ordered Be2Si0.5Ge0.5 [R-3m, rhombohedral]
functional: LDA
ΔEf: 0.22 eV per atom

AlZr3Ti2 [P4/mmm, tetragonal]
functional: EAM (force field)
volume per atom: 20.5 Å³ per atom

WC-type NbN, uniaxial [11-20] strain of -1%
functional: LDA
volume per atom: 10.3 Å³ per atom
experimental value: unstrained NbN (P-6m2): volume = 10.44 Å³/atom (diffraction)

Mg3Ti2Ru [P4/mmm, tetragonal], fixed Mg3Sc2Ru cell
functional: r2SCAN+SOC
mean density of states in a window of roughly ±0.2 eV centred on EF: 0.992 states/eV per atom